Calculated properties

compound  space group  system  experiment  theory  remark  result
hcp Rh  -  -  -  SevenNet-0 (machine-learned potential)  without LO-TO splitting  highest-frequency Γ mode without LO–TO splitting 212 cm^-1
Si  C2/m  +3.6% strain along the [100] axis, no transverse cell relaxation  -  PBEsol  -  total energy per atom referenced to zero strain 11.37 meV/atom; uniaxial stress σ (positive in tension) 4.866 GPa
GaAl2As2Sb  P3m1  fixed GaAl2P2Sb cell  -  LDA  doubtful: differences from other cells or methods may come from unequal k-meshes, smearings or other settings  Hill-averaged shear modulus G_H 36.36 GPa; Young's modulus (Voigt–Reuss–Hill average) 96.16 GPa; stiffness matrix element C11 145.2 GPa; stiffness matrix element C12 64.46 GPa; stiffness matrix element C13 57.36 GPa; stiffness matrix element C33 163.7 GPa
1T-NbTe2  P-3m1  -  -  optB88-vdW  -  lowest optical phonon frequency at Γ (imaginary shown as negative) 102.6 cm^-1
intermetallic CaLiBi  P4/nmm  -  -  r2SCAN  -  m_h* (harmonic average over directions) 0.212 m_e
tantalum tungsten selenide TaWSe4  C2/m  +3% strain along the [001] axis, no transverse cell relaxation  -  vdW-DF  -  calculated energy gap 0.00 eV
lanthanum cobalt gallium arsenide La2Co2GaAs  Imm2  -  -  PBEsol  -  volumetric mass density 7.443 g cm⁻³; mean nearest-neighbor separation 2.573 angstrom; unit cell dimension a 4.169 angstrom; length of lattice vector b 4.177 angstrom; cell parameter along the c axis 13.84 angstrom; average nearest-neighbor distance at the 3-coordinate Co site 2.360 angstrom
Co9S8  Fm-3m  -  volume = 14.39 Å³/atom (diffraction)  LDA  -  mean atomic volume 12.9 A^3/atom
cobalt nickel germanide CoNiGe2  Pmc21  -  -  PBE  -  unit cell dimension a 3.417 angstrom; length of lattice vector b 5.950 angstrom; cell parameter along the c axis 5.312 angstrom; volumetric mass density 8.085 g cm⁻³; mean nearest-neighbor separation 2.344 angstrom; minimum first-shell distance around Co 2.338 angstrom
4H-Ag  -  uniaxially strained by +1.5% along [1-100]  unstrained Ag (P63/mmc): volume = 18.04 Å³/atom (diffraction)  EAM (force field)  -  mean atomic volume 17.1 A^3/atom
intermetallic Ni3Cu3Al2  R-3m  -  -  LDA  doubtful: it includes the strain energy of another functional's geometry  formation energy from the elements -0.28 eV/atom
Nb3CN2  C2/m  +1.2% uniaxial strain along [001]  -  PET-MAD-S 1.6 (machine-learned potential)  -  total energy per atom referenced to zero strain 1.540 meV/atom; uniaxial stress σ (positive in tension) 3.642 GPa